DFT results

Task: estimate the LDA result for wurtzite zinc monoxide (applied [11-20]–[0001] shear of +3%).
Answer: theoretical lowest direct band-gap energy E_dir 0.774 eV
Measurements on unstrained ZnO (wurtzite, P63mc) find a band gap of 3.2 eV.

Q: What does mBJ+SOC give for rock-salt stannous sulfide (space group #225) (+1% (001) biaxial strain) (remark: doubtful: the gap is so narrow that the bands may be crossed or inverted)?
A: The theoretical lowest direct band-gap energy E_dir is 0.129 eV.
As measured, unstrained SnS (alpha-SnS, orthorhombic Pnma) has a smallest direct gap of 1.3 eV (single crystal, 300 K, spectroscopic ellipsometry).

Task: estimate the HSE06@PBE result for cubic sodium tetrathioantimonate (Na3SbS4) (space group #217) (applied [001]–[110] shear of +2.25%).
Answer: theoretical lowest direct band-gap energy E_dir 2.976 eV

Task: estimate the HSE06+D3(BJ) result for tetragonal F5 Li4 Na1 (space group #139).
Answer: theoretical lowest direct band-gap energy E_dir 10.24 eV